Computed values

Compound & Symmetry & Method & Remark & Heat of formation [eV/atom] & experiment \\
\hline
trigonal Ru2TaNbN4 & P3m1, No. 156 & r2SCAN & - & -0.29 & - \\
orthorhombic Y2Si & Cmcm, No. 63 & PBEsol & - & -0.60 & - \\
monoclinic Y3AlIn2O9 & Cc, No. 9 & MACE-MPA-0 (machine-learned potential) & - & -2.95 & - \\
trigonal In2S (indium(I) sulfide) & P-3m1, No. 164 & PBEsol & - & -0.30 & - \\
PdAuNiSn2 & P3m1 & SCAN & doubtful: it includes the strain energy of another functional's geometry & -0.25 & - \\
trigonal W3Cu2Al3 & P3m1, No. 156 & HSE06 & doubtful: it includes the strain energy of another functional's geometry & 0.21 & - \\
Tl2PdHgCl6 & C2/m & LDA & doubtful: it includes the strain energy of another functional's geometry & -0.84 & - \\
tetragonal CsN3 (cesium azide) & P4/mmm, No. 123 & RPA@r²SCAN & - & -0.02 & CsN3 (I4/mcm): formation enthalpy = -9.915 kJ/mol, or -0.02569 eV/atom (thermochemical measurement) \\
tetragonal Mg2Pd & I4/mmm, No. 139 & BEEF-vdW & - & -0.51 & - \\
tetragonal Mg4Zn2GeO8 & I4/mmm, No. 139 & PBEsol & - & -2.22 & - \\
rhombohedral Li2MgHgF6 & R3, No. 146 & HSE06 & doubtful: it includes the strain energy of another functional's geometry & -2.75 & - \\
Mg3ZnS2Te2 & R3m & PET-OMat-S (machine-learned potential) & - & -0.99 & - \\
MgCdZnSe3 & P3m1 & SCAN & - & -0.95 & - \\
orthorhombic ordered GeS1.5Te0.5 & Pmn2_1, No. 31 & rev-vdW-DF2 & doubtful: it relaxed to a cell whose proportions differ from the given one's by over 8% & -0.22 & - \\
Hf2PdSi2 & Immm & PBEsol & - & -0.93 & - \\
orthorhombic LaWN3 (lanthanum tungsten nitride) & Pmc2_1, No. 26 & PET-MAD-S 1.6 (machine-learned potential) & - & -1.24 & - \\
trigonal Nb5TiCN5 & P3m1, No. 156 & rev-vdW-DF2 & doubtful: it includes the strain energy of another functional's geometry & -1.23 & - \\
CoPdPt2N & P4/mmm & r2SCAN & - & 0.27 & - \\
rhombohedral KPO3 (potassium metaphosphate) & R3m, No. 160 & LDA & - & -2.27 & KPO3 (monoclinic, P21/c): formation enthalpy = -1246 kJ/mol \\
Zr2NbIr & Ama2 & PBEsol & - & -0.44 & - \\
rhombohedral ordered SrTe0.25Se0.75 & R-3m, No. 166 & SevenNet-l3i5 (machine-learned potential) & - & -1.98 & - \\
PdO2F & C2221 & r2SCAN & - & -0.57 & - \\
tetragonal Ba5In & P4/mmm, No. 123 & r2SCAN & - & -0.17 & - \\
tetragonal InTiGa2 & P4/mmm, No. 123 & MS2 & - & -0.26 & - \\
monoclinic PtB2O4 & C2/c, No. 15 & PBEsol & - & -1.58 & - \\
SrMg2P2O8 & P-3 & mBEEF & - & -3.07 & - \\
SrNiSnN & P4/nmm & SevenNet-0 (machine-learned potential) & - & -0.29 & - \\
Hg3STe2 & Imm2 & LDA & doubtful: it includes the strain energy of another functional's geometry & -0.17 & - \\
tetragonal Hf3ZrC2N2 & P4mm, No. 99 & MACE-MPA-0 (machine-learned potential) & - & -1.44 & - \\
Ba3Sr3As2PBr3 & Cm & GAM & doubtful: it includes the strain energy of another functional's geometry & -1.31 & - \\
monoclinic Bi4Se4IBr2Cl & Cm, No. 8 & SevenNet-l3i5+D3(BJ) (machine-learned potential) & - & -0.65 & - \\
Ti2NiAl3 & P3m1 & PET-OMat-S (machine-learned potential) & - & -0.20 & - \\